Simulation summary

formula, space group, system, theory, remark, calculated band gap [eV], measured
Hf2TiMnAl3, P6mm, "+2% uniaxial strain along [11-20], other dimensions held", r²SCAN, doubtful, 0.00, -
Zr₂Pt₂GaSb, #122, -, mBEEF, -, 1.21, -
scandium sesquisulfide, #15, -, optB88-vdW, -, 0.91, "Sc2S3 (Fddd): optical gap 2.53 eV (at an unstated temperature, by diffuse reflectance, on a powder)"
LiInAs, P-3m1, on the lattice of LiInP, PBEsol+SOC, doubtful: the gap is so narrow that the bands may be crossed or inverted, 0.14, -
RaBe₂As₂, #139, -, r²SCAN, -, 0.62, -
KIBr₂, #166, -, DD-RSH-CAM, -, 4.52, -
L12 titanium trialuminide, -, +1% axial strain along [110] at fixed cross-section, GW (G0W0 from PBE), -, 0.00, "unstrained TiAl3 (phase not stated): band gap 0 eV (metallic, no gap)"
Al₄SiGe₃P₄, #8, +1% biaxial strain parallel to (001), HSE, -, 1.18, -
Nb3Cu, Cmmm, -, LDA, -, 0.00, -
Hf₂RhAu, #123, -, HSE, -, 0.00, -
chalcopyrite beryllium silicon nitride, -, at 10 GPa, HSE, -, 4.90, -
LaNiSb, #216, -, GGA-PBEsol, -, 0.46, -